| crystal | space group | theory | result | expt. |
|---|---|---|---|---|
| Rb2Au2P2Se6 | C2/m | HSE06 | calculated direct gap E_g^dir 1.82 eV | band gap 1.95 eV (powder, 295 K, diffuse reflectance absorption edge) |
| FeBe3 intermetallic | P3m1, no. 156 | r²SCAN | ΔH_f -0.14 eV per atom | - |
| cesium lithium iron fluoride (Cs2LiFeF6) | Pnnm, no. 58 | r2SCAN+U | volume per atom 17.3 Å3/atom | - |
| Mn2OBr2 | Fddd, no. 70 | r²SCAN | site magnetic moment (max.) 4.05 Bohr magnetons; volume magnetization μ_0M 0.00 T; E(lowest non-FM order) − E(FM) -85.3 meV per magnetic atom | - |
| rubidium sodium indium phosphide (Rb2NaInP2) | Ibam, no. 72 | HSE06 | ΔH_f -0.48 eV per atom | - |
| potassium copper manganese sulfide (KCuMnS2) | Cccm, no. 66 | PBE | total magnetic moment per atom 0.00 μ_B/atom | - |
| copper iron sulfide (CuFeS2) | I-42d, no. 122 | r2SCAN linear response, Monte Carlo | linear-response Néel temperature T_N 717 K | Néel temperature 550 °C, or 823 K (chalcopyrite) |
| Pt3Ga intermetallic | I4/mmm, no. 139 | r²SCAN | crystal density 18.05 g/cm3; energy above the convex hull of competing phases 136 meV atom⁻¹; E_coh 5.31 eV per atom; electronic density of states at the Fermi level N(E_F) 0.89 per eV per atom | - |
| potassium copper palladium chloride (K2CuPdCl5) | P4/mmm, no. 123 | r²SCAN | total magnetic moment per atom 0.00 μ_B/atom | - |
| sodium telluride (NaTe4) | P-1, no. 2 | r2SCAN+rVV10 | first-step gravimetric O2 capacity 4.5 % | - |
| ErRhPb | P-62m | PBE | ΔH_f -0.64 eV per atom | - |
| lutetium vanadium nickel antimonide (LuVNi2Sb2) | I-42d, no. 122 | r²SCAN | volume per atom 18.7 Å3/atom | - |
| lithium copper nitride (Li2CuN) | P6/mmm, no. 191 | r²SCAN | crystal density 3.54 g/cm3; energy above the convex hull of competing phases 35 meV atom⁻¹; E_coh 3.29 eV per atom | - |
| silver iron oxide (AgFeO2) | I-4m2, no. 119 | r2SCAN+U | total magnetic moment per atom 0.00 μ_B/atom | - |
| potassium sodium copper telluride (KNa2Cu3Te3) | P-6m2, no. 187 | r²SCAN | volume per atom 25.4 Å3/atom | - |
| V3Co2Ru4Be3 intermetallic | P-3m1, no. 164 | r²SCAN | crystal density 8.45 g/cm3; energy above the convex hull of competing phases 14 meV atom⁻¹; E_coh 5.36 eV per atom; electronic density of states at the Fermi level N(E_F) 0.45 per eV per atom | - |